| crystal | space group | system | theory | volume [Å3/atom] | experiment |
|---|---|---|---|---|---|
| Ruddlesden-Popper Sr₃Mn₂O₇ | - | - | r²SCAN | 12.0 | - |
| RhPSe | P2₁3 | - | r2SCANh | 16.3 | - |
| Li₂NdSi₂ | P4/mmm | - | GGA-PBE | 19.5 | - |
| CsCoSnO₄ | Pmmn | - | r2SCAN+rVV10 | 15.6 | - |
| LiCrHfSe4 | P2/m | - | r²SCAN | 22.2 | - |
| LiPdBe | P4mm | - | r²SCAN | 13.0 | - |
| ordered Ba₀.₂₅Ca₀.₇₅Se | P-3m1 | - | r²SCAN | 28.9 | - |
| SiF₄ | P4₂/nmc | - | r2SCAN+rVV10 | 13.1 | SiF4 (I-43m): volume 15.83 Å³/atom (diffraction) |
| BaGeTeO₆ | P312 | - | HSEsol | 14.3 | - |
| Li5GeAs3 | Imm2 | - | r²SCAN | 18.2 | - |
| PrPt₂Al₅ | Immm | - | r²SCAN | 18.4 | - |
| SbSI | Pmmn | - | r2SCAN+D4 | 33.5 | SbSI (Pnma): volume 29.49 Å³/atom (diffraction) |
| Co2Fe3Cl14 | P1 | - | r2SCAN+rVV10 | 22.5 | - |
| Re2RhAl2 | I4/mmm | no spin | r²SCAN | 13.8 | - |
| Cs₂TlBiCl₆ | P2₁/c | - | r2SCAN+rVV10 | 35.2 | - |
| Rb₂K₄S₃ | Ama2 | - | r²SCAN | 31.7 | - |
| CaCdB₂O₅ | Pc | - | r2SCANh | 11.5 | - |
| LuYBr6 | Amm2 | - | r2SCAN+rVV10 | 27.9 | - |
| ZnHfF₆ | Fm-3m | - | r²SCAN | 16.2 | - |
| LuHfO3F | Pc | - | HSE | 12.0 | - |
| PaO₂F | P3m1 | - | r2SCAN+rVV10 | 14.2 | - |
| LuZn₃ | P6₃/mmc | - | r²SCAN | 17.3 | - |
| V₅Ge₃ | I4/mcm | ISPIN = 1 | r²SCAN | 13.6 | V5Ge3 (P63/mcm): volume 14.23 Å³/atom (diffraction) |
| alpha-FeSO₄ | Cmcm | - | GGA-PBE | 12.1 | FeSO4 (Pnma): volume 11.81 Å³/atom (293 K, diffraction) |